1. Ba2HfZrS6 [P4/mmm]: DFT-PBE lattice constant a 7.112 Å, lattice constant c 5.029 Å, density 4.810 g/cm³, mean distance to the nearest neighbour 2.719 Å, mean distance from S to its 2 nearest neighbours 2.514 Å
2. (1 1 1) cubic K2PtBr6 surface [Fm-3m, No. 225], 5.8 Å film: SCAN ionization energy 6.58 eV
3. wurtzite GaAs [P63mc], (11-20) surface, 10.0 Å film: GLLB-SC calculated band gap 2.10 eV; vs observed: bulk GaAs (phase not stated): band gap 1.4 eV (direct, absorption edge)
4. Sn2GeSiO8 [C2, No. 5], Al replacing Sn (Al_Sn), 1 in 4: DFT-r2SCAN net spin moment of the cell 1 μB, largest spin moment on one atom 0.195 μB
5. Fe3NiB2 [Fmm2, No. 42]: MACE-MPA-0 (machine-learned potential) shear modulus (Hill average) 128.0 GPa, Young's modulus (Hill average) 322.5 GPa, Poisson's ratio (Hill average) 0.260, longitudinal speed of sound in a polycrystal 7.181 km/s, transverse speed of sound in a polycrystal 4.090 km/s, elastic Debye temperature 651.5 K
6. FeCoNi [Imm2, No. 44]: EAM (force field) shear modulus (Hill average) 53.81 GPa, Young's modulus (Hill average) 144.7 GPa; vs observed: FeCoNi (Fm-3m): shear modulus 60 GPa (polycrystal); FeCoNi (fcc, Fm-3m): Young's modulus 162.3 GPa (tensile test)
7. (0 0 1) Na3AsS4 surface [I-43m, No. 217], 14.0 Å film: DFT (LDA) (remark: doubtful: it includes the strain energy of another functional's geometry) surface energy 0.45 J/m2
8. (1 1 0) MoCrAl surface [I4mm, No. 107], 8.8 Å film: DFT-PBE (remark: doubtful) work function 4.78 eV
9. HfZr7C6N2 [C2/m, No. 12]: DFT-PBEsol energy of formation -1.24 eV/atom
10. GeSb2Se2Te2 [R3m, No. 160], isolated sheet, 1 layer: DFT-HSE06 (remark: doubtful: the step to a band edge, which was taken from another method's bands, may not hold here) ionization energy 4.64 eV
11. (11-20) SrPbF4 surface [R-3m, No. 166], 8.4 Å film: PET-MAD-S 1.6+D3(BJ) (machine-learned potential) surface energy 0.56 J/m2
12. (11-20) CdSnSeTe surface [R3m, No. 160], 6.4 Å film: DFT-PBEsol surface energy 0.28 J/m2
13. NiCuAl [I4mm, No. 107]: DFT-PBEsol density of states within about 0.4 eV of the Fermi level 0.430 states/eV per atom
14. Mn3Ir [P63/mmc]: DFT-r2SCAN density of states within about 0.2 eV of the Fermi level 1.049 states/eV per atom
15. TiPt3, slab model of the (111) surface, about 9 Å thick, with Ni for the outermost Pt: DFT-PBEsol mean distance to the nearest neighbour 2.474 Å, height between the outermost atoms 6.340 Å, distance from a replaced site to the nearest atom of the rest of the film 2.382 Å
16. KAlTe2 [I4/mcm, No. 140]: PBEsol0 calculated band gap 2.96 eV
17. SnGeSe2 [Pmc2_1, No. 26], isolated sheet, 3 layers: DFT (LDA) (remark: doubtful) ionization energy 5.14 eV
18. AlB2-type HfB2: DFT-PBEsol bulk modulus 262 GPa; vs observed: bulk modulus 282 GPa (powder, radial X-ray diffraction under pressure)
19. Sn3S2Se4 [C2/m, No. 12], isolated sheet, 1 layer: HSE06@PBE ionization energy 6.76 eV
20. Ni3Te4 [C2/m, No. 12]: DFT (LDA) density of states within about 0.4 eV of the Fermi level 0.590 states/eV per atom
21. ScGa2N3 [P3m1, No. 156], neutral Li interstitial defect (Li_i), 48-atom cell: DFT (LDA) (remark: doubtful: the moment doesn't fit the electron count, so bands are partly filled on this k-mesh) net spin moment of the cell 0.875 μB, largest spin moment on one atom 0.063 μB
22. SbAs [R3m]: LAK density of states within about 0.4 eV of the Fermi level 0.127 states/eV per atom
23. Na4HgP2 [R-3m, No. 166], C replacing P (C_P), 1 in 8: PBE0 calculated widest gap near the Fermi level 0.786 eV, calculated gap between filled and empty levels 0.000 eV, net spin moment of the cell 1 μB, largest spin moment on one atom 0.530 μB
24. MnZnAl4Te8 [P1], neutral Li interstitial, 28-atom cell, from the pure elements: PET-OMat-S (machine-learned potential) defect formation energy -1.10 eV
25. CuI [P3m1, No. 156], isolated sheet, 3 layers: DFT-HSE06 calculated band gap 3.08 eV; vs observed: bulk CuI (F-43m): band gap 2.95 eV
26. GeSi2 [C2/m], (100) surface, 5.8 Å film, hydrogen-capped: optB88-vdW ionization energy 5.10 eV
27. LiFeP [P4/nmm, No. 129], neutral missing Fe atom (v_Fe), 24-atom cell, from the pure elements: DFT-PBEsol defect formation energy 1.67 eV
28. TaWSe3Te [P3m1], neutral Te-on-Ta antisite, 24-atom cell: optB88-vdW (remark: doubtful) density of states within about 0.4 eV of the Fermi level 0.278 states/eV per atom
29. Mg2ZnO3 [I4/mmm], (001) surface, 19.0 Å film: rigid-ion Morse (force field) surface energy 1.10 J/m2
30. (1 1 0) ZnO surface [F-43m, No. 216], 9.7 Å film: DFT-r2SCAN electron affinity 4.65 eV; vs observed: ZnO (P63mc): electron affinity 4.3 eV (quoted as conduction band energy)
31. (11-20) BaCd2P2 surface [P-3m1, No. 164], 6.7 Å film: DFT-r2SCAN mean distance to the nearest neighbour 2.719 Å, distance between the film's outermost nuclei 4.686 Å, shortest distance between two atoms 2.594 Å
32. GeSi5N8 [R-3m], neutral N vacancy (next to 4 Si), 28-atom cell, from the pure elements: DFT-PBE defect formation energy 4.93 eV